Li8CeO6 (space group R-3) by r²SCAN → V/N 9.7 A^3/atom
Mg$_6$GeO$_8$ (space group No. 225) by r²SCAN → V/N 9.8 A^3/atom
Ca$_4$SiN$_4$ (space group No. 14) by r²SCAN → V/N 14.8 A^3/atom; vs experiment: volume 15.05 Å³/atom (293 K, diffraction)
Sr3MgSb2O9 (space group P-3m1) by r²SCAN → V/N 12.7 A^3/atom
MgRu$_2$O$_6$ (space group No. 150) by r²SCAN → V/N 10.1 A^3/atom
Bi$_2$ZnO$_4$ (space group No. 12) by r²SCAN+rVV10 → V/N 14.7 A^3/atom
BiAsSe (space group Pnma) by r²SCAN+rVV10 → V/N 26.4 A^3/atom
Na3Sc(BO3)2 (space group P21/c) by r²SCAN → V/N 11.0 A^3/atom; vs experiment: volume 11.13 Å³/atom (153 K, diffraction)